First-principles data

Ga2AlPAs2 (P3m1) (-0.75% biaxial strain in the (0001) plane) was studied in r2SCAN, where its volume equals 21.7 Å³/atom.
L12 AuCu3 (Pm-3m) was studied in r2SCAN, where its volume equals 13.0 Å³/atom. When it is measured, the volume is 13.08 Å³/atom (diffraction).
Within HSE03, ZrNi2Hg3 (P6/mmm) is found to have a volume of 18.4 Å³/atom.
LaPtGe₂Sn (I4mm, No. 107) was studied in HSE06, where its bulk modulus equals 97 GPa.
Within PBEsol, Na₂LaBiTe₃S (Pm, No. 6) is found to have a mean electron effective mass of 0.25 m_e.
CsRbOsO₂F₄ (Cm, No. 8) was studied in r2SCAN, where its formation energy equals -2.24 eV/atom.
ordered In₀.₂₅Al₀.₇₅As₀.₅Sb₀.₅ (R3m, No. 160) (at 6 GPa) was studied in LDA (remark: without LO-TO splitting), where its highest zone-center phonon frequency equals 404 cm-1.
Mg₄HfSiO₈ (F-43m, No. 216) was studied in PET-OMat-S (machine-learned potential), where its volume equals 10.8 Å³/atom.
In₄Ga₃Sb₃As₄ (R3m, No. 160) was studied in HSE06, where its volume equals 28.8 Å³/atom.
Within PBEsol, stannite Cu2MnSnS4 (I-42m) (remark: without LO-TO splitting) is found to have a highest zone-center phonon frequency of 330 cm-1.
Within r2SCAN, Mg₂SiO₄ (Cmc2₁, No. 36) (+1.2% biaxial strain in the (001) plane) is found to have an energy relative to the unstrained cell of 2.949 meV/atom and a mean in-plane stress, positive in tension of 4.399 GPa.
HfCo2Si2 (I4/mmm) was studied in MS0, where its density of states within about 0.2 eV of the Fermi level equals 0.362 states/eV per atom.
Within EAM (force field), γ′-Ni₃Al is found to have a volume of 11.0 Å³/atom.
Within LDA, ordered Mg₀.₅Hg₀.₅BeTe₂ (P3m1, No. 156) (on the lattice of CdHgBe2Te4) is found to have a calculated band gap of 0.73 eV.
CdI2-type HfSe₂ (+1.5% biaxial strain in the (0001) plane, other dimensions held) was studied in rev-vdW-DF2, where its energy relative to the unstrained cell equals 3.798 meV/atom and its mean in-plane stress, positive in tension equals 1.983 GPa.
Pt3CuAl2 (P4/mmm) was studied in MACE-MPA-0 (machine-learned potential), where its formation energy equals -0.78 eV/atom.